Simulation summary

[PBE] HfNbB2 (Pmn2_1, no. 31): theoretical band gap = 0.00 eV
[PBEsol] Cs2LiAsI6 (P4/mmm, no. 123), +3% biaxial strain in the (001) plane: theoretical band gap = 0.00 eV
[LDA] InGa2BN4 (P3m1): theoretical band gap = 1.06 eV
[r²SCAN] Y2Ti2O5Se2 (I4/mmm, no. 139), at 4 GPa: theoretical band gap = 0.51 eV
[r²SCAN] L12 YAl3: theoretical band gap = 0.00 eV
[MS2] tetragonal Ru2Si3 (P-4c2, no. 116), +1.5% biaxial strain in the (001) plane: theoretical band gap = 0.39 eV [experiment: unstrained Ru2Si3 (high-temperature, P-4c2): band gap = 0.44 eV (thermal gap)]
[PBEsol] cubic BaTiO3 (Pm-3m), +1.2% biaxial strain in the (001) plane: theoretical band gap = 1.71 eV [experiment: unstrained BaTiO3 (Pm-3m): band gap = 3.41 eV (thermal gap from high-temperature equilibrium conductivity (above 600 C), conductivity minimum vs PO2)]
[PBE] NbZr2O6 (P-3m1, no. 164), +1% biaxial strain in the (11-20) plane, other dimensions held: theoretical band gap = 0.00 eV
[revTPSS] K2ZnZrO4 (F-43m, no. 216): theoretical band gap = 2.07 eV
[SCAN] Sb2S3, two-dimensional (2D) nanosheet: theoretical band gap = 1.39 eV
[HSE06@PBE] BaPbO3 (Imma, no. 74): theoretical band gap = 0.48 eV
[LDA] SiC (P63/mmc), -1% uniaxial strain along [11-20]: theoretical band gap = 0.00 eV [experiment: unstrained SiC (4H, P63mc): band gap = 3.27 eV]
[LDA] Sn2S3Se (P3m1, no. 156): theoretical band gap = 0.67 eV
[PBE] K4CuAgP2 (C2/m), +0.5% biaxial strain in the (100) plane: theoretical band gap = 1.19 eV
[PBE0@PBE] BiTaO4 (I4_1/amd, no. 141): theoretical band gap = 4.65 eV [experiment: BiTaO4 (P-1): band gap = 2.77 eV (powder, UV-visible diffuse reflectance)]
[HSE06] ScGaAl2Se6 (R3, no. 146): theoretical band gap = 1.58 eV
[HSE06] SiC3 (P-4m2, no. 115), +4.5% biaxial strain in the (001) plane, other dimensions held: theoretical band gap = 2.62 eV
[PW91] ScInO3 (Cm, no. 8): theoretical band gap = 2.26 eV
[PBEsol] LiPd2Cd (Fm-3m, no. 225): theoretical band gap = 0.00 eV
[PBEsol] hexagonal CsCdBr3, +1% uniaxial strain along [0001], other dimensions held: theoretical band gap = 2.81 eV [experiment: unstrained CsCdBr3 (P63/mmc): optical gap = 4.1 eV (experimental value quoted from earlier work)]
[HSE06] Pb5ZnS5Se (P2, no. 3): theoretical band gap = 1.25 eV
[GW (G0W0@PBE)] Na3As-type Li3P, -0.5% biaxial strain in the (11-20) plane: theoretical band gap = 1.49 eV
[HSE06@PBE] WMoS2Se2 (P3m1): theoretical band gap = 1.13 eV [experiment: WMoS2Se2 (alloy, P63/mmc): optical gap = 1.74 eV (nanostructure, UV-Vis absorbance)]
[PBE0] SnGe3S4 (Cmmm, no. 65): theoretical band gap = 0.00 eV [experiment: Ge0.75Sn0.25S (Pnma): band gap = 1.4 eV (nanostructure, diffuse reflectance)]
[PBEsol] Cu2O (R-3m, no. 166), -1.2% uniaxial strain along [1-100]: theoretical band gap = 1.14 eV [experiment: unstrained Cu2O (Pn-3m): band gap = 2.2 eV (direct)]
[PBE] AgNi2Sn (Pmm2): theoretical band gap = 0.00 eV
[GW (G0W0@LDA)] InScN2 (P3m1, no. 156), on the lattice of InAlN2: theoretical band gap = 2.85 eV
[HSE06@PBE] Cs4Au6S5 (P31m, no. 157), -1% uniaxial strain along [11-20]: theoretical band gap = 3.12 eV
[GW (G0W0@PBEsol)] Cu2ScAlO4 (P-3m1): theoretical band gap = 3.14 eV
[HSE06@PBE] HfSi2N4 (Cc, no. 9), at 2 GPa: theoretical band gap = 3.20 eV
[HSE06] Pb3ZrTi2O9 (P4mm), -1% biaxial strain in the (001) plane: theoretical band gap = 2.89 eV
[r2SCAN+D3(BJ)-ATM] spinel Y2CdS4 (Fd-3m, no. 227): theoretical band gap = 1.57 eV